Simulation summary

We ran PBEsol on titania(B) ([010] axis strained uniaxially by +0.5%) (remark: without LO-TO splitting) and found that its highest phonon wavenumber at q = 0 (without LO–TO splitting) is 834 cm^-1. As measured, TiO2 (C2/m) has a highest zone-centre phonon of 857 cm⁻¹ (nanostructure, Raman spectroscopy).
When HfSiO4 (Pnc2) (on the lattice of SiGeO4) is calculated with PBEsol (remark: doubtful: two programs disagree under PBEsol), the lowest optical phonon frequency at Γ (imaginary shown as negative) is -74.99 cm^-1.
When WV7 (I4/mmm) is calculated with r2SCAN, the lowest optical phonon frequency at Γ (imaginary shown as negative) is 135.5 cm^-1.
When Ti3NbN4 (Pmmm) (in the HfTi3N4 lattice) is calculated with r2SCAN, the mean nearest-neighbour (NN) spacing is 2.138 Å and the average distance from the Nb site to its 6 nearest neighbors is 2.191 Å.
We ran r2SCAN on Mo2NbHf (Pm) and found that its electron-phonon coupling constant λ is 0.681 and its electron mean free path λ (300 K) is 4.525 nm.
When MoPb2CaO6 (C2/m) is calculated with PBEsol, the calculated min. direct gap is 1.689 eV.
When ScRh2Ag (P4/mmm) is calculated with PET-OMat-S (machine-learned potential), the compression modulus is 142 GPa.
When ordered MgZn0.5Cd0.5PtO4 (Imm2) ([010] axis strained uniaxially by -1%) is calculated with WC, the calculated min. direct gap is 0.881 eV.